RhF3 (R-3c); r2SCAN; enthalpy of formation: -1.81 eV/atom [experiment: formation enthalpy -143.6 kcal/mol (298 K)]
TmPdAl intermetallic (Pnma); r2SCAN; enthalpy of formation: -0.95 eV/atom
Dy5Pd2Cd intermetallic (I4/mcm); r2SCAN; enthalpy of formation: -0.58 eV/atom
Pt3Ga2Al4 (P-3m1); r2SCAN; enthalpy of formation: -0.86 eV/atom
KPtGe3 (I4mm); r2SCAN+rVV10; enthalpy of formation: -0.30 eV/atom
potassium platinum fluoride (K2PtF6) (P4_2/m); r2SCAN+rVV10; enthalpy of formation: -2.35 eV/atom [experiment: K2PtF6 (P-3m1): formation enthalpy -2055 kJ/mol (at 298 K, by solution calorimetry)]
lithium magnesium tantalum oxide (Li12MgTa4O17) (I4/m); r2SCAN+rVV10; enthalpy of formation: -2.72 eV/atom
lithium copper selenide (LiCuSe) (P4/nmm); r2SCAN; enthalpy of formation: -0.77 eV/atom
BaTaSbO5 (Pnma); r2SCAN; enthalpy of formation: -2.66 eV/atom
lanthanum osmium germanide (LaOsGe) (P4/nmm); r2SCAN; enthalpy of formation: -0.55 eV/atom
sodium dysprosium chloride (NaDyCl4) (P2/c); r2SCAN+rVV10; enthalpy of formation: -2.51 eV/atom
LaAcMg4 intermetallic (F-43m); r2SCAN; enthalpy of formation: -0.15 eV/atom
β-SnF2 (P2_12_12_1); r2SCAN; enthalpy of formation: -2.40 eV/atom [experiment: SnF2 (monoclinic, C2/c): formation enthalpy -649 kJ/mol]
lutetium hafnium oxide (Lu2HfO5) (Imm2); r2SCAN; enthalpy of formation: -3.78 eV/atom
calcium palladium germanide (Ca5Pd2Ge) (I4/mcm); r2SCAN; enthalpy of formation: -0.63 eV/atom
GaSbO4 (Cmmm); optB86b-vdW; enthalpy of formation: -1.71 eV/atom
UWO6 (R-3); r2SCAN; enthalpy of formation: -2.72 eV/atom
Zn2P2SeS5 (P-1); HSE06+D3; enthalpy of formation: -0.51 eV/atom
yttrium iridium boride (YIr3B2) (P6/mmm); r2SCAN; enthalpy of formation: -0.76 eV/atom
thorium iridium boride (ThIr2B2) (Fddd); r2SCAN; enthalpy of formation: -0.81 eV/atom
potassium bismuth copper sulfide (KBi2CuS4) (R3m); r2SCAN; enthalpy of formation: -0.61 eV/atom
actinium bismuth iodide (Ac2BiI2) (P-3m1); vdW-DF3-opt2; enthalpy of formation: -1.28 eV/atom
hexagonal LiSrPO4 (P63); r2SCAN+rVV10; enthalpy of formation: -2.94 eV/atom
calcium magnesium fluoride (CaMg2F6) (Pnma); r2SCAN; enthalpy of formation: -3.98 eV/atom